Computed values

compound; space group; system; method; remark; volume [Å³ per atom]; experimental value
RuWV4; Cmmm, orthorhombic; biaxially strained by -1% in the (001) plane; PET-MAD-S 1.6 (machine-learned potential); -; 13.6; -
KCsSbF6; P3m1, trigonal; -; MS-PBEl; doubtful: it relaxed to a cell whose proportions differ from the given one's by over 8%; 21.5; -
bct Si; I4/mmm, tetragonal; -; DFT (PBEsol); -; 21.2; Si (Fd-3m): volume = 20.02 Å³/atom (diffraction)
Y2TeSe; R3m; +0.75% uniaxial strain along [11-20]; DFT (r2SCAN); -; 26.7; -